According to SCAN0, Gd substituting for Ti in Ba2TiO4 in P21/c (1 in 4) (remark: doubtful) has a calculated max. energy gap near E<sub>F</sub> of 2.980 eV. At the HSE06 level, tantalum dioxyfluoride (TaO<sub>2</sub>F) in #46 shows a calculated max. energy gap near E<sub>F</sub> of 3.974 eV and a calculated gap between the highest occupied and lowest unoccupied levels of 3.974 eV. As measured, TaO2F (Pm-3m) has an optical gap of 4.1 eV (powder, diffuse reflectance). At the HSE06 level, N substituting for C (site 4 of 4) in GeSi<sub>3</sub>C<sub>3</sub>Sn in #5 (1 in 12) shows a calculated max. energy gap near E<sub>F</sub> of 0.578 eV and a calculated gap between the highest occupied and lowest unoccupied levels of 0.000 eV. At the WC level, Ga substituting for Si in AgAlSiO<sub>4</sub> in #82 (1 in 5) shows a calculated max. energy gap near E<sub>F</sub> of 2.078 eV and a calculated gap between the highest occupied and lowest unoccupied levels of 0.000 eV. According to mBEEF, a neutral Si-site vacancy (site 4 of 5) in GeSi<sub>5</sub> in #187 (48-atom cell) (remark: doubtful: the cell, or its vacuum, may be too small for this result) has a calculated max. energy gap near E<sub>F</sub> of 0.606 eV and a calculated gap between the highest occupied and lowest unoccupied levels of 0.606 eV. At the TASK level, Sr<sub>4</sub>PbSe<sub>5</sub> in #87 shows a calculated max. energy gap near E<sub>F</sub> of 3.175 eV and a calculated gap between the highest occupied and lowest unoccupied levels of 3.175 eV. According to DSH, the neutral O interstitial in Al<sub>2</sub>NP in #31 (32-atom cell) has a calculated max. energy gap near E<sub>F</sub> of 1.115 eV and a calculated gap between the highest occupied and lowest unoccupied levels of 1.115 eV. At the HSE06 level, a neutral As-site vacancy (site 3 of 3) in Al<sub>6</sub>PAs<sub>5</sub> in #5 (48-atom cell) shows a calculated max. energy gap near E<sub>F</sub> of 0.630 eV, a calculated gap between the highest occupied and lowest unoccupied levels of 0.517 eV, a total spin moment per cell of 1 μ_B and a maximum atom-resolved spin moment of 0.078 μ_B. According to r²SCANh, a neutral S-site vacancy (site 1 of 4) in SnPtS<sub>4</sub> in #164 (36-atom cell) has a calculated max. energy gap near E<sub>F</sub> of 1.336 eV and a calculated gap between the highest occupied and lowest unoccupied levels of 1.336 eV. According to HSE06, Ga<sub>8</sub>B<sub>8</sub>P<sub>11</sub>TeSb<sub>4</sub> in #1 has a calculated max. energy gap near E<sub>F</sub> of 0.933 eV and a calculated gap between the highest occupied and lowest unoccupied levels of 0.000 eV. According to PBEsol, a neutral O-site vacancy (site 1 of 6) in ordered SrHf<sub>0.75</sub>Ti<sub>0.25</sub>O<sub>3</sub> in #2 (40-atom cell) has a calculated max. energy gap near E<sub>F</sub> of 2.740 eV and a calculated gap between the highest occupied and lowest unoccupied levels of 0.000 eV. According to r²SCAN+D3(BJ), Pb substituting for Sb (site 2 of 2) in MgSb<sub>4</sub>Te<sub>7</sub> in #164 (1 in 12) has a calculated max. energy gap near E<sub>F</sub> of 0.422 eV and a calculated gap between the highest occupied and lowest unoccupied levels of 0.000 eV. At the HSE06 level, Cl substituting for F (4-fold site) in Tl<sub>5</sub>F<sub>3</sub>Br<sub>2</sub> in #12 (1 in 9) shows a calculated max. energy gap near E<sub>F</sub> of 2.814 eV and a calculated gap between the highest occupied and lowest unoccupied levels of 2.814 eV. According to HSE06, Ga substituting for Ge (site 1 of 2) in Ag<sub>4</sub>CdGe<sub>2</sub>S<sub>7</sub> in #9 (1 in 4) has a calculated max. energy gap near E<sub>F</sub> of 1.721 eV and a calculated gap between the highest occupied and lowest unoccupied levels of 0.000 eV. According to TASK, Pt substituting for Al in CaTi2O4-type magnesium aluminum oxide (1 in 12) (remark: doubtful) has a calculated max. energy gap near E<sub>F</sub> of 2.821 eV. At the LDA level, wolframite-type MgWO4 in P2/c shows a calculated max. energy gap near E<sub>F</sub> of 3.233 eV and a calculated gap between the highest occupied and lowest unoccupied levels of 3.233 eV. In the lab, it shows an optical gap of 4.17 eV (at an unstated temperature, by ultraviolet–visible spectroscopy, on a sample made by solid-state reaction). According to HSE06, Ga substituting for Al in CdAlSbSe in #160 (25% Ga) has a calculated max. energy gap near E<sub>F</sub> of 1.157 eV and a calculated gap between the highest occupied and lowest unoccupied levels of 1.157 eV. At the r2SCAN level, KBiO<sub>2</sub> in #15 shows a calculated max. energy gap near E<sub>F</sub> of 2.150 eV and a calculated gap between the highest occupied and lowest unoccupied levels of 2.150 eV. According to HSE06, a neutral Cu-on-Sr antisite in Sr2CuB2O6 in P21/c (44-atom cell) (remark: doubtful) has a calculated max. energy gap near E<sub>F</sub> of 2.151 eV. According to optB88-vdW, HfZr2SnSe8 in P-3m1 has a calculated max. energy gap near E<sub>F</sub> of 0.335 eV and a calculated gap between the highest occupied and lowest unoccupied levels of 0.335 eV. According to HSE06, a neutral O-site vacancy (next to 1 Si and 2 Ti) in HfTi<sub>2</sub>SiO<sub>8</sub> in #3 (24-atom cell) has a calculated max. energy gap near E<sub>F</sub> of 2.698 eV, a calculated gap between the highest occupied and lowest unoccupied levels of 0.395 eV, a total spin moment per cell of 2 μ_B and a maximum atom-resolved spin moment of 1.012 μ_B. At the DD-RSH-CAM level, Br substituting for Cl in Sb<sub>4</sub>O<sub>5</sub>Cl<sub>2</sub> in #14 (1 in 8) shows a calculated max. energy gap near E<sub>F</sub> of 4.472 eV and a calculated gap between the highest occupied and lowest unoccupied levels of 4.472 eV. Experimentally, undoped Sb4O5Cl2 (monoclinic, P21/c) has a band gap of 3.37 eV (powder, UV-vis diffuse reflectance). According to LAK, a neutral As-site vacancy in Ba<sub>2</sub>GeNAs in #11 (40-atom cell) has a calculated max. energy gap near E<sub>F</sub> of 0.338 eV and a calculated gap between the highest occupied and lowest unoccupied levels of 0.000 eV. According to GW (G0W0@r²SCAN), the neutral O interstitial in Na<sub>2</sub>PdH<sub>4</sub> in #139 (28-atom cell) has a calculated max. energy gap near E<sub>F</sub> of 4.088 eV and a calculated gap between the highest occupied and lowest unoccupied levels of 4.088 eV. According to HSE06, In<sub>2</sub>AlP<sub>3</sub> in #5 has a calculated max. energy gap near E<sub>F</sub> of 2.161 eV and a calculated gap between the highest occupied and lowest unoccupied levels of 2.161 eV. At the vdW-DF-C09 level, Ti substituting for Sr in tetragonal strontium hafnate in #140 (1 in 8) shows a calculated max. energy gap near E<sub>F</sub> of 3.060 eV and a calculated gap between the highest occupied and lowest unoccupied levels of 0.306 eV. As measured, undoped SrHfO3 (cubic perovskite, Pm-3m) has a band gap of 6.1 eV. According to HSE06, Sn substituting for Ga in In2Ga2P3As in Fmm2 (1 in 8) has a calculated max. energy gap near E<sub>F</sub> of 1.100 eV and a calculated gap between the highest occupied and lowest unoccupied levels of 0.000 eV. At the HSE06 level, In<sub>2</sub>Al<sub>5</sub>AsSb<sub>6</sub> in #44 shows a calculated max. energy gap near E<sub>F</sub> of 1.270 eV and a calculated gap between the highest occupied and lowest unoccupied levels of 1.270 eV. According to HSE06, a neutral N interstitial in GaAl2N3 in P4/nmm (48-atom cell) (remark: doubtful) has a calculated max. energy gap near E<sub>F</sub> of 1.739 eV, a total spin moment per cell of 0.000 μ_B and a maximum atom-resolved spin moment of 0.000 μ_B. In experiments on GaAl2N3 (alloy, P63mc), the band gap is 4.87 eV (film, optical transmittance and reflectance). At the HSE06+D3(BJ) level, Hf<sub>4</sub>SnS<sub>3</sub>Se<sub>7</sub> in #156 shows a calculated max. energy gap near E<sub>F</sub> of 0.927 eV and a calculated gap between the highest occupied and lowest unoccupied levels of 0.927 eV. At the HSE06 level, neutral antisite As on the Ga sublattice (next to 2 P and 2 Sb) in ordered GaP<sub>0.25</sub>As<sub>0.25</sub>Sb<sub>0.5</sub> in #25 (32-atom cell) shows a calculated max. energy gap near E<sub>F</sub> of 0.636 eV and a calculated gap between the highest occupied and lowest unoccupied levels of 0.636 eV. At the r2SCAN level, a neutral Pb-site vacancy in Sr<sub>3</sub>PbTe<sub>4</sub> in #47 (32-atom cell) shows a calculated max. energy gap near E<sub>F</sub> of 1.734 eV and a calculated gap between the highest occupied and lowest unoccupied levels of 0.000 eV.